Calculated properties

formula, symmetry, case, method, remark, result, experimental value
ZrRuTe, F-43m, +2.4% uniaxial strain along [111], r²SCAN, without LO-TO splitting, highest zone-center phonon frequency 210 cm⁻¹, -
CsCl₃, #166, -, r²SCAN, doubtful, hole mass (harmonic mean over directions) 2.204 m_e, -
BeGeN₂, #122, -, rMS-RPBEl, -, mean electron effective mass 0.37 electron masses, -
TlSbF₆, #12, -1% equibiaxial strain in (001), GGA-PBEsol, -, static dielectric constant 7.6, -
Pd₂In₄MgSr, #71, -, r²SCAN, -, lowest optical phonon at the zone centre (negative if imaginary) 65.04 cm⁻¹, -
Sr3PbSe4, P4/mmm, -1% biaxial strain in the (001) plane, GGA-PBEsol, -, volume 28.9 Å³ per atom, -
CsSbSe₂, #160, -, N12, -, formation energy -0.58 eV per atom, -
Ti4ZnInO2, P-6m2, +1.2% biaxial strain in the (10-10) plane, GGA-PBEsol, without LO-TO splitting, highest zone-center phonon frequency 498 cm⁻¹, -
TaNO, C2/m, -1.2% biaxial strain in the (100) plane, GGA-PBEsol, -, volume 13.2 Å³ per atom, unstrained TaNO (C2/m): volume 13.51 Å³/atom (diffraction)
AlInMgO₄, #160, +2% axial strain in the [0001] direction, MS0, -, volume 11.3 Å³ per atom, -
GaBAsSb, Pmm2, -, PET-OMAD-S (machine-learned potential), "metallic, and in good metals electrons carry most of the heat; the lattice part leaves out scattering by electrons, so may be too high", lowest optical phonon at the zone centre (negative if imaginary) 93.36 cm⁻¹; mean lattice thermal conductivity at 300 K 34.26 W/(m K); mean lattice thermal conductivity at 300 K with a single isotope of each element 35.47 W/(m K), -
AlAu₄Ti, #65, -, HSEsol, -, volume 16.1 Å³ per atom, -
GaCdCuS₃, #8, -1.5% equibiaxial strain in (001), HLE16, -, calculated smallest direct gap 1.433 eV, -
Al₂ScN₃, #119, -, PET-OMat-S (machine-learned potential), -, elastic constant C44 88.22 GPa; Poisson's ratio (Hill average) 0.300; longitudinal speed of sound in a polycrystal 9.105 km/s; transverse speed of sound in a polycrystal 4.868 km/s; elastic Debye temperature 708.8 K, -
Al₂CuNi, #156, -, GGA-PBEsol, -, volume 13.1 Å³ per atom, -
Mg₂SrAs₂, #164, +1.5% axial strain in the [0001] direction, PET-OMAD-S (machine-learned potential), -, "energy relative to the unstrained cell 1.200 meV/atom; uniaxial stress, positive in tension 1.034 GPa", -